| Compound | Space group | Case | Theory | Remark | Result | lab value |
|---|---|---|---|---|---|---|
| ordered Ge0.5Si0.5O2 | No. 65 | (1 0 0)-oriented surface, 6.1-Å-thick slab | PBE+D3(BJ) | - | VBM depth below vacuum 8.06 eV | - |
| MoSe3TeW | No. 156 | neutral Se-site vacancy (VSe) (site 3 of 6), supercell size: 36 atoms | PBE+D3(BJ) | - | mean radial displacement of the defect's first coordination shell (positive outward) 0.003 angstrom; greatest distance moved by any host atom 0.070 angstrom | - |
| In4S2SeTe | No. 8 | - | HSE06@PBE | - | calculated direct band gap 1.069 eV | - |
| O8ScTa2Y | No. 3 | Mo atom occupying a Ta lattice site (MoTa) (site 1 of 2), 1/4 substitution | PBEsol | - | substitution energy 3.84 eV | - |
| Ge2N2O | No. 36 | (0 1 0)-oriented surface, 5.8-Å-thick slab | PBE+D3(BJ) | - | calculated direct band gap 1.417 eV | - |
| CrB4 | Immm | (110) surface, 7.2 Å film | r²SCAN+rVV10 | doubtful | average DOS within approximately ±0.2 eV of the Fermi level 0.366 states/eV per atom | - |
| Sn3ZnO4 | Pmm2 | sheet, 1 layer | HSE06@PBE | - | calculated E_gap 3.41 eV | - |
| Y4ScInN6 | Cm | - | PBEsol | - | calculated E_gap 0.60 eV | - |
| WMoTe3Se | - | sheet | PBEsol | - | average nearest-neighbor distance ⟨dNN⟩ 2.634 angstrom; out-of-plane distance between the outermost atoms 3.929 angstrom; cell length a 3.362 angstrom; cell parameter along the b axis 6.238 angstrom; mean bond length at the Te site for 3-fold coordination 2.766 angstrom; mean bond length at the Se site for 3-fold coordination 2.509 angstrom | - |
| w-BN | P63mc | (10-10) surface, 8.9 Å film | revPBE | - | VBM depth below vacuum 6.34 eV | - |
| Ni5Pt2 | No. 166 | Fe atom occupying a Ni lattice site (FeNi) (site 1 of 3), 20% Fe doping | PBEsol | - | average DOS within approximately ±0.4 eV of the Fermi level 1.290 states/eV per atom; near-EF spin polarization -57.66 %; total spin moment per cell 6.013 μ_B; maximum site-projected spin moment 2.733 μ_B | - |
| N-phase sodium niobium oxide | - | - | PBE | - | cell length a 5.547 angstrom; cell length c 13.92 angstrom | a = 5.481, c = 13.685 Å (12 K, neutron powder diffraction) |
| Ga3PAsSb | Cm | (010) surface, 4.1 Å film | PET-MAD-S 1.6 (machine-learned potential) | - | surface energy γ 0.53 J/m2 | - |
| AlGaN3Sc | No. 44 | (0 1 0)-oriented surface, 8.8-Å-thick slab | PET-OMat-S (machine-learned potential) | - | surface energy γ 0.89 J/m2 | - |
| Cd2Ni3Sn2 | No. 12 | - | PBEsol | doubtful: it includes the strain energy of another functional's geometry | E_f -0.09 eV atom⁻¹ | - |
| Ti2CN | Pmmn | (001) surface, 12.0 Å film | PBEsol | - | average DOS within approximately ±0.2 eV of the Fermi level 0.307 states/eV per atom | - |